With MACE-MPA-0+D3(BJ) (machine-learned potential), we obtain for Hf2ZrTiO8 (C222, orthorhombic) an atomic volume of 13.6 Å^3/atom.
Calculations on B2NP (11-20) (P3m1, trigonal) (7.2 Å thick film) with HSE06@PBE yield a theoretical E_g (direct) of 1.983 eV.
Calculations on the neutral tungsten vacancy in hexagonal WN (P-6m2, hexagonal) (W-rich case, periodic cell with 36 atoms) with DFT (r2SCAN) yield a defect formation energy of -3.39 eV.
Calculations on silver on the lithium site in Li3NbS4 (P-43m, cubic) (on 1 of 12 sublattice sites) with MACE-MPA-0 (machine-learned potential) yield a substitution energy E_sub of 1.76 eV.
With HSE06@PBE, we obtain for a sheet of 4H-SnS2 (P63mc) (2 layers) a theoretical bandgap energy of 2.22 eV. When bulk SnS2 (4-layer polytype, P63mc) is measured, the band gap is 2.22 eV (optical absorption).
Calculations on a neutral tantalum antisite on the tungsten site in Ta3WN4 (P-6m2, hexagonal) (32-atom simulation cell, with respect to the elemental phases) with DFT-PBEsol yield a defect formation energy of -2.56 eV.
With DFT-PBEsol, we obtain for the neutral fluorine vacancy in ScF3 (Pm-3m, cubic) (Sc-rich case, periodic cell with 32 atoms) a defect formation energy of 1.26 eV.
Calculations on SnSiGe2O8 (P2, monoclinic) with DFT-PBEsol yield an average bond length from Ge to its 6 closest atoms of 1.915 Å and an average bond length from Si to its 6 closest atoms of 1.808 Å.
Calculations on Li substituting for Ga in Ga2Al3 (C2/m) (1 in 12) with DFT-PBEsol (remark: doubtful: it includes the strain energy of another functional's geometry) yield a substitution energy E_sub of -0.47 eV.
Calculations on selenium on the phosphorus site in Ga2Al2PAs3 (P-4m2, tetragonal) (on 1 of 4 sublattice sites) with DFT (r2SCAN) yield a lattice parameter along the a axis of 4.006 Å, a cell parameter along the c axis of 11.18 Å, an average distance from the dopant site to its 4 nearest neighbors of 2.549 Å and a relative change in volume per atom of 0.986 %.
Calculations on Ti2HfCN2 (I4/mmm, tetragonal) with DFT (r2SCAN) yield a lattice parameter along the a axis of 3.123 Å and a cell parameter along the c axis of 13.00 Å.
Calculations on aluminum on the zinc site (next to 5 Pt and 1 Zn) in Pt3Zn3Ge2 (Pm, monoclinic) (on 1 of 12 sublattice sites) with DFT (r2SCAN) yield a density of states N(E) averaged over approximately E_F ± 0.4 eV of 0.308 states/eV per atom.
Calculations on the neutral arsenic vacancy in CuPt-ordered GaAs0.5Sb0.5 (R3m, rhombohedral) (28-atom simulation cell, with respect to the elemental phases) with PET-MAD-S 1.6 (machine-learned potential) yield a defect formation energy of 3.01 eV.
Calculations on IrCu3Al5 (010) (Imm2, orthorhombic) (13.0 Å thick film) with DFT-PBEsol (remark: doubtful: the k-mesh, or the interpolation on it, may be too coarse) yield a density of states N(E) averaged over approximately E_F ± 0.2 eV of 0.338 states/eV per atom.
Calculations on As substituting for S (3-fold site) in PbHgS2 (R3m) (25% As) with r2SCAN+rVV10 yield a lattice parameter along the a axis of 4.026 Å, a cell parameter along the c axis of 23.10 Å, an average distance from the dopant site to its 3 nearest neighbors of 2.664 Å and a relative change in volume per atom of 0.711 %.
With DFT-PBEsol, we obtain for Co4Pd3 (100) (C2/m, monoclinic) (5.2 Å thick film) a vacuum work function of 4.77 eV.
Calculations on ScTe2Sb3Se (11-20) (R3m, rhombohedral) (6.2 Å thick film) with r2SCAN+D3(BJ)-ATM yield a vacuum work function of 4.80 eV.
With PBE+D3(BJ), we obtain for In4AlP2As3 (R3m, rhombohedral) a theoretical bandgap energy of 0.17 eV.
With PBE+D3(BJ), we obtain for a 2D form of Bi3Se4 (R-3m, rhombohedral) (layer count 1) an E_f of -0.27 eV/atom.
Calculations on wurtzite GaN (10-10) (11.0 Å thick film) with revPBE+D3(BJ) (remark: doubtful: it includes the strain energy of another functional's geometry) yield a specific surface energy of 2.27 J/m2.
Calculations on LaPd2Si2 (100) (I4/mmm, tetragonal) (6.5 Å thick film) with DFT-PBE yield a vacuum work function of 3.87 eV.
Calculations on AlBNAs (P-6m2, hexagonal) with PBE+D3(BJ) yield a theoretical bandgap energy of 0.57 eV.
With HSE06@PBE, we obtain for neutral interstitial helium in Pb4SnSe2Te3 (Cm, monoclinic) (30-atom host supercell) a theoretical widest band gap in the vicinity of the Fermi level of 0.635 eV and a theoretical energy separation between the highest filled and lowest empty states of 0.635 eV.
With DFT (r2SCAN), we obtain for the neutral titanium vacancy in ordered Hf0.5Ti0.5O2 (P2_1/m, monoclinic) (24-atom host supercell) a theoretical widest band gap in the vicinity of the Fermi level of 2.729 eV and a theoretical energy separation between the highest filled and lowest empty states of 0.675 eV. Experiment gives Hf0.5Ti0.5O2 (orthorhombic, Pbcn) an optical gap of 3.42 eV (film, annealed, indirect allowed transition, XPS Hf:Ti 0.38:0.62, optical absorption).